Task: estimate the PBE result for Cr3Ni2Ge (I-42d, #122).
Answer: volume per atom 12.9 Å3/atom

Task: estimate the PBEsol+U result for Pb2HfTiO6 (Imm2, #44).
Answer: hole conductivity effective mass (directional harmonic mean) 0.495 m₀

Q: What does WC give for a sheet of Bi2Te2Se (-0.8% biaxial strain in its plane)?
A: The electron effective mass m* is 0.09 m₀.

In experiments on SnO2 (P42/mnm), the band gap is 3.5 eV (n-type electrode).
Task: estimate the HSE06@PBE result for SnO2 (P6_222, #180).
Answer: computed Eg^dir 3.805 eV

Task: estimate the PBE result for YVO2Se2 (P-4m2) (at 3 GPa).
Answer: volume per atom 18.9 Å3/atom

Q: What does PW91 give for Ba2Au3Sb3O8 (R32, #155) (pressurized to 7.5 GPa)?
A: The volume per atom is 15.7 Å3/atom.

Q: What does PBEsol give for a sheet of CuCl2 (+2% biaxial strain in its plane) (remark: doubtful)?
A: The work function is 6.47 eV.

Task: estimate the PBEsol+D3(BJ) result for GaAl2P3 (P3m1, #156).
Answer: computed energy band gap 1.39 eV

Q: What does PBE give for B2 AuZn (Pm-3m) (at 5 GPa)?
A: The average DOS within approximately ±0.2 eV of the Fermi level is 0.228 states/eV per atom and the ⟨vF⟩ is 15.34 10⁵ m/s.

Q: What does PBEsol give for PbCd3S4 (R3m, #160)?
A: The volume per atom is 26.9 Å3/atom.

Q: What does optB86b-vdW give for VWSSe3 (P3m1, #156) ((0001) in-plane biaxial strain of +3%)?
A: The average DOS within approximately ±0.2 eV of the Fermi level is 0.244 states/eV per atom, the near-EF spin polarization is -44.53 % and the largest on-site spin moment is 0.870 Bohr magnetons.

Q: What does LAK give for an isolated sheet of Sn3SSe5 (remark: doubtful)?
A: The valence band maximum below the vacuum level is 6.57 eV.

When unstrained AlAs (F-43m) is measured, the band gap is 2.16 eV (approximate).
Q: What does PBE0@PBE give for AlAs ((001) in-plane biaxial strain of -3%)?
A: The computed energy band gap is 2.53 eV.

Task: estimate the PET-OMAD-S+D3(BJ) (machine-learned potential) result for CdHgBr2I2 (P-4m2, #115).
Answer: isotropic shear modulus μ (Hill approximation) 6.18 GPa, Young's modulus (Voigt–Reuss–Hill average) 16.81 GPa, elastic stiffness coefficient c11 36.82 GPa, elastic stiffness coefficient c12 10.88 GPa, elastic stiffness coefficient c13 17.52 GPa and elastic stiffness coefficient c33 20.41 GPa

Task: estimate the r2SCAN result for Ga2AlP3 (P3m1, #156) ((0001) in-plane biaxial strain of +2.4%) (remark: without LO-TO splitting).
Answer: highest optical phonon frequency at Γ 462 cm⁻¹

Q: What does PBEsol give for a sheet of GeBi2S2Te2 (+1.6% uniaxial strain in its plane, at right angles to a shortest lattice vector)?
A: The strain energy is 1.191 meV per atom and the uniaxial stress as force per unit width (positive for tension) is 1.134 N/m.

As measured, unstrained MgAg (beta', Pm-3m) has a density of 6.05 g/cm³ (single crystal, 250 K). As measured, unstrained MgAg (Pm-3m) has a = 3.302 Å (diffraction).
Q: What does PBEsol give for CsCl-type MgAg ((111) in-plane biaxial strain of -1.5%)?
A: The unit-cell edge length a is 3.258 Å, the volumetric mass density is 6.350 g/cc, the mean nearest-neighbor separation is 2.807 Å, the shortest bond length from Mg to its first coordination sphere is 2.807 Å, the maximum distance from Mg to its first-shell neighbors is 2.862 Å and the strain perpendicular to the (111) plane is 0.677 %.

Task: estimate the PET-OMAD-S (machine-learned potential) result for ScGaO3 (R3c).
Answer: wavenumber of the lowest-lying optical phonon at the Brillouin zone centre (negative if imaginary) 166.5 cm⁻¹

Task: estimate the PBE result for In5AlP6 (Pm, #6) ((001) biaxial strain, ε∥ = +2%, ε⊥ = 0).
Answer: computed energy band gap 0.55 eV

Task: estimate the LDA result for Ge2SbAuTe5 (P3m1, #156) ((0001) biaxial strain, ε∥ = +2%, ε⊥ = 0).
Answer: computed energy band gap 0.00 eV

Task: estimate the rev-vdW-DF2 result for SnGeSb8Se14 (P2/m, #10).
Answer: volume per atom 26.6 Å3/atom

Task: estimate the RPBE result for SrNbPS6 (P312, #149) (remark: doubtful).
Answer: average DOS within approximately ±0.2 eV of the Fermi level 0.108 states/eV per atom

Task: estimate the PBE result for Ni2GaSb (Pmn21) (+1.2% uniaxial strain along [001]).
Answer: average DOS within approximately ±0.2 eV of the Fermi level 0.325 states/eV per atom

Task: estimate the LDA result for BaSrTiSnO6 (F-43m, #216) ((001) in-plane biaxial strain of -1.5%).
Answer: strain energy 6.992 meV per atom and average in-plane stress (tensile positive) -6.116 GPa

Q: What does PBEsol give for LuYOsMg (F-43m, #216)?
A: The volume per atom is 20.7 Å3/atom.

Q: What does PET-OMat-S (machine-learned potential) give for In2Al4PAs5 (P3m1, #156)?
A: The wavenumber of the lowest-lying optical phonon at the Brillouin zone centre (negative if imaginary) is 25.54 cm⁻¹.

Q: What does PBE give for FeSn2 (Fmmm, #69)?
A: The maximum distance from Sn to its first-shell neighbors is 3.481 Å.

Task: estimate the AM05 result for Rb2HgF4 (I4/mmm, #139) (pressurized to 1 GPa).
Answer: computed Eg^dir 3.700 eV

In the lab, unstrained NaMgAs (P4/nmm) shows a volume of 23.26 Å³/atom (diffraction).
Q: What does PBEsol give for NaMgAs (P4/nmm, #129) ((001) in-plane biaxial strain of -0.75%)?
A: The volume per atom is 22.6 Å3/atom.

Q: What does r2SCAN give for TaWSi4 (Cmmm, #65)?
A: The average DOS within approximately ±0.2 eV of the Fermi level is 0.224 states/eV per atom.

Q: What does PET-MAD-S 1.6 (machine-learned potential) give for Hf2Nb2CN3 (R-3m, #166) (remark: without LO-TO splitting)?
A: The highest optical phonon frequency at Γ is 616 cm⁻¹.

Q: What does GFN1-xTB (tight binding) give for NbMoSSe3 (P3m1, #156)?
A: The volume per atom is 18.2 Å3/atom.